Simulation summary

Calculations on MnN₂Si in P4₁2₁2, #92 with r2SCAN yield a largest altermagnetic band splitting of 0.37 eV, a mean altermagnetic band splitting of 0.075 eV and an E(lowest non-altermagnetic order) − E(lowest altermagnetic order) of 35.0 meV per magnetic atom.
With r2SCAN+U, we obtain for CaMoF6 in R-3 a volumetric mass density of 3.18 g/cm³ and a ΔE vs. competing phases of -32 meV per atom.
With r2SCAN, we obtain for ClLi in P4₂/mnm, #136 a volumetric mass density of 1.65 g/cm³ and a cohesive energy of 3.50 eV/atom. As measured, ClLi (Fm-3m) has a cohesive energy of 689.66 kJ/mol (298.15 K, atomisation enthalpy at 298 K). As measured, ClLi (rock salt, Fm-3m) has a density of 2.068 g/cm³ (295 K, X-ray density).
Calculations on F₆HgRh in R3̄, #148 with r2SCAN (remark: the magnetic order is undecided) yield a total magnetic moment per atom of 0.00 μB per atom.
With r2SCAN+rVV10, we obtain for Na₅Se₄Tl in I222, #23 a volumetric mass density of 3.85 g/cm³, a ΔE vs. competing phases of 46 meV per atom and a cohesive energy of 2.89 eV/atom.
Calculations on KO₃U in Pm3̄m, #221 with r2SCAN yield a total magnetic moment per atom of 0.00 μB per atom.
With r2SCAN, we obtain for Co₂Nb₂TaZr in Fmm2, #42 a formation energy of -0.09 eV/atom.
With r2SCAN+U, we obtain for CrCsF₆Ni in Imma, #74 (remark: the magnetic order is undecided) a total magnetic moment per atom of 0.00 μB per atom.
Calculations on AgI₂Tl in I4/mcm, #140 with HSE06 yield a total magnetic moment per atom of 0.00 μB per atom.
With PBE, we obtain for Pt3Al2 in C2/m a shear elastic modulus of 65.2 GPa and an E of 176 GPa.
Calculations on LiMg3Mn2Te6 in P1 with r2SCAN yield a volume of 32.5 Å^3/atom.
With r2SCAN, we obtain for NbSn4 in P4/mmm a total magnetic moment per atom of 0.00 μB per atom.
With HSE06, we obtain for NaNbS2 in P63/mmc a volume of 17.6 Å^3/atom. Experimentally, it has a volume of 17.81 Å³/atom (diffraction).
With PBEsol, we obtain for I₂Pb₆Te₅ in P1, #1 a total magnetic moment per atom of 0.00 μB per atom.
With PBE, we obtain for Ag₃Cs₇Sn₄ in P4̄3m, #215 a volume of 58.5 Å^3/atom.
Calculations on O₄RhV in P2/c, #13 with r2SCAN yield a total magnetic moment per atom of 0.00 μB per atom.